| compound | symmetry | measured | method | formation energy [eV/atom] |
|---|---|---|---|---|
| calcium zinc phosphide CaZn<sub>2</sub>P<sub>2</sub> | P-3m1, No. 164 | - | vdW-DF2 | -0.7 |
| α-KYbW<sub>2</sub>O<sub>8</sub> | - | - | optB86b-vdW | -2.6 |
| ReSi | P213 | formation enthalpy = -52.7 kJ/mol (298 K) | MS2 | -0.2 |
| cubic Laves phase ZrMo<sub>2</sub> | - | formation enthalpy = -17.4 kJ/mol (powder, high-temperature direct synthesis calorimetry) | PET-MAD (a learned potential that was trained on r2SCAN), at its own relaxed structure and not DFT's | -0.1 |
| hausmannite (Mn<sub>3</sub>O<sub>4</sub>) | - | formation enthalpy = -1387 kJ/mol (298 K) | GGA-PBE | -1.6 |
| 1T-CrTe<sub>2</sub> | P-3m1, No. 164 | - | RPBE | -0.2 |
| orthorhombic YF<sub>3</sub> | Pnma, No. 62 | formation enthalpy = -410.7 kcal/mol (orthorhombic, 298 K) | GGA-PBEsol | -4.2 |
| Tl<sub>2</sub>TeBr<sub>6</sub> | P4/mnc, No. 128 | - | BEEF-vdW | -0.7 |
| intermetallic ZrIrSn | P-62c, No. 190 | - | GGA-PBE | -0.7 |
| CsSmGeSe<sub>4</sub> | P2<sub>1</sub>2<sub>1</sub>2<sub>1</sub>, No. 19 | - | AM05 | -1.2 |
| cubic Laves phase GdAl<sub>2</sub> | - | - | revPBE+D3 | -0.6 |
| yttrium telluride YTe<sub>3</sub> | Cmcm, No. 63 | - | LAK | -0.9 |
| FeB-type YPt | - | formation enthalpy = -208 kJ/mol, or -1.078 eV/atom (powder, direct synthesis calorimetry at 1473 K) | r2SCAN+D3 | -1.3 |
| sodium ytterbium sulfide NaYbS<sub>2</sub> | R-3m, No. 166 | - | r2SCAN0 | -2.1 |
| mohite (Cu<sub>2</sub>SnS<sub>3</sub>) | - | formation enthalpy = -263.8 kJ/mol (powder, measured enthalpy of 2CuS + SnS reaction) | HSE06+D3 | -0.4 |
| rutile MnF<sub>2</sub> | - | formation enthalpy = -856.2 kJ/mol (powder, 298 K, solid-electrolyte emf against Ni/NiF2) | rVV10 | -2.4 |
| C14 YOs<sub>2</sub> | - | formation enthalpy = -74.4 kJ/mol (powder, direct synthesis calorimetry at 1473 K) | r2SCAN0 | -0.3 |
| A15 Cr<sub>3</sub>Ga | - | formation enthalpy = -47.1 kJ/mol, or -0.122 eV per atom (give or take 0.019, by high-temperature direct synthesis calorimetry) | vdW-DF2 | 0.1 |
| Ru2Ge3 | P-4c2 | - | RPBE | -0.3 |
| Mg<sub>7</sub>Si<sub>4</sub>O<sub>14</sub>(OH)<sub>2</sub> | C2, No. 5 | - | GGA-PBEsol | -2.7 |
| EuPO<sub>4</sub> | P2<sub>1</sub>/c, No. 14 | formation enthalpy = -1870 kJ/mol (powder, 298 K, oxide melt solution calorimetry) | vdW-DF3-opt2 | -2.9 |
| post-perovskite CaIrO<sub>3</sub> | - | - | GGA-PBE | -1.7 |
| intermetallic CsTi<sub>3</sub>Bi<sub>5</sub> | P6/mmm, No. 191 | - | r2SCAN, corrected for spin-orbit coupling | -0.4 |
| empressite (AgTe) | - | - | r2SCAN, corrected for spin-orbit coupling | -0.1 |